Computed values

Compound  Symmetry  Case  Functional  Remark  Result  measured
Ag1 Cu1 F6  #148  +1.2% (11-20) biaxial strain  PBEsol  -  minimum optical phonon frequency ω_min at the Γ point (imaginary modes negative) 78.87 cm^-1  -
ordered Ti3In0.5Ga0.5  #187  -  MACE-MPA-0 (machine-learned potential)  -  formation energy per atom -0.2 eV/atom  -
Cu3 Mg1 Ti2  #123  lattice fixed to that of MgTi2Pd3  SOGGA  -  computed band gap 0.0 eV  -
K2RuO2Cl4  I4/mmm  -  r2SCAN  -  formation energy per atom -1.4 eV/atom  -
Fe1 Ga2 N3 Zr6  #12  -  r²SCAN+rVV10  -  formation energy per atom -1.2 eV/atom  -
Hf5 Te1  #12  -  r2SCAN  -  a-axis length 10.64 Å; b 3.978 Å; lattice parameter c 6.610 Å; ρ 12.74 g/cm³; mean nearest-neighbour (NN) spacing 3.036 Å; interaxial angle β in the conventional cell 108.2 degrees  -
C1 N3 Zr4  #47  -  PET-OMAD-S (machine-learned potential)  -  incompressibility 232 GPa  -
Ag1 Au3  #65  -  PBEsol  -  density of states within about 0.4 eV of the Fermi energy 0.296 states/eV per atom  -
Fe1 O3 Sc1  #38  lattice fixed to that of TiFeO3  optB88-vdW  -  magnetic moment 0.8 μB per atom  -
Al2 C4 Mo1 Ti5  #164  -  MACE-MPA-0 (machine-learned potential)  -  polycrystalline shear modulus in the Voigt-Reuss-Hill approximation 102.9 GPa; E_VRH 250.8 GPa; second-order elastic constant C11 340.2 GPa; second-order elastic constant C12 120.7 GPa; second-order elastic constant C13 62.41 GPa; second-order elastic constant C33 215.9 GPa  -
RuNi2Cu  P-6m2  +1% biaxial strain in the (11-20) plane  r²SCAN+rVV10  -  density of states within about 0.2 eV of the Fermi energy 0.989 states/eV per atom; average band velocity magnitude at EF 3.455 10⁵ m/s; ΔE vs. the undeformed cell 2.991 meV atom⁻¹; ⟨σ∥⟩ (tension positive) 4.010 GPa  -
La1 Si1 Zn3  #99  -  r2SCAN  -  density of states within about 0.2 eV of the Fermi energy 0.307 states/eV per atom; intraband plasma frequency ωp (isotropic average) 4.248 eV; intraband plasma energy for polarisation parallel to the basal plane 4.227 eV; bare c-axis plasma frequency ωp,c 4.292 eV; ρ0λ averaged over transport directions 18.93 10⁻¹⁶ Ω m²; in-plane ρλ product 18.60 10⁻¹⁶ Ω m²  -
F6 K1 Os1  #148  -  HSE06  -  minimum optical phonon frequency ω_min at the Γ point (imaginary modes negative) 23.58 cm^-1  -
kesterite CuAgZnSnS4  -  -  HSE06  -  ρ 4.631 g/cm³; mean nearest-neighbour (NN) spacing 2.385 Å; a-axis length 5.591 Å; lattice parameter c 11.10 Å; average distance d_avg from Cu to the 4 nearest atoms 2.357 Å; average distance d_avg from Ag to the 4 nearest atoms 2.539 Å  -
stishovite (SiO2)  P42/mnm  -  PET-OMAD-S+D3(BJ) (machine-learned potential)  -  mean κ_lat (T = 300 K) 93.20 W/(m·K); lattice thermal conductivity perpendicular to the c axis at 300 K 74.83 W/(m·K); phonon thermal conductivity along the c-axis at 300 K 129.9 W/(m·K); directionally averaged lattice thermal conductivity at 300 K without isotope scattering 95.44 W/(m·K)  thermal conductivity = 80 W/(m K) (single crystal, 295 K, time-domain thermoreflectance)
Ag1 Cl6 Cs1 Sn1  #149  -  PET-MAD-S 1.6 (machine-learned potential)  -  polycrystalline shear modulus in the Voigt-Reuss-Hill approximation 4.45 GPa; E_VRH 12.19 GPa; second-order elastic constant C11 24.17 GPa; second-order elastic constant C12 16.46 GPa; second-order elastic constant C13 10.56 GPa; second-order elastic constant C33 18.93 GPa  -
Cu2 Gd1 O2 Sc1 Te2  #99  -  PBEsol  -  average electron effective mass 0.98 m₀  -
Ba2 Br2 Hg1 O2  #12  -  PBEsol  -  polycrystalline shear modulus in the Voigt-Reuss-Hill approximation 15.54 GPa; E_VRH 41.08 GPa; Hill-averaged Poisson ratio 0.322; longitudinal sound velocity vl (polycrystalline) 3.090 km s⁻¹; transverse elastic wave velocity in the polycrystal 1.585 km s⁻¹  -
Br6 Cu2 Mo1  #148  -  TM  doubtful: it includes the strain energy of another functional's geometry  formation energy per atom -0.6 eV/atom  -
ordered BaSe0.8Te0.2  #71  -  r2SCAN  -  direction-averaged hole mass mh (harmonic mean) 0.559 m₀  -
ordered BCl1.5I1.5  #6  -  HSE06+D3  -  minimum optical phonon frequency ω_min at the Γ point (imaginary modes negative) 12.85 cm^-1  -
Ba4 O1 Sb2  #107  -  r2SCAN  -  volume 37 Å3/atom  Ba4 O1 Sb2 (I4/mmm): volume = 33.55 Å³/atom (diffraction)
Sn4MgSe2Te3  R3m  on the lattice of Pb4MgSe2Te3  HSE06  -  computed band gap 0.4 eV  -
In2 Mg2 S3 Te2  #164  -  r²SCAN+D3(BJ)  -  formation energy per atom -1.0 eV/atom  -